First-principles data

Calculations on TaP (tantalum phosphide) [P-6m2, no. 187] with PBEsol yield an atomic volume of 15.5 Å^3/atom.

Calculations on V3S4 [P63/m] with r2SCAN yield an atomic volume of 16.5 Å^3/atom. In experiments on it, the volume is 16.91 Å³/atom (170 K, diffraction).

Calculations on SbNbCl8 [Cmmm, no. 65] with PBE+D3(BJ) yield an atomic volume of 26.9 Å^3/atom.

Calculations on Hf3TiNb2N6 [C2/m, no. 12] (-3% [001] uniaxial strain) with PET-OMat-S (machine-learned potential) yield an atomic volume of 11.0 Å^3/atom.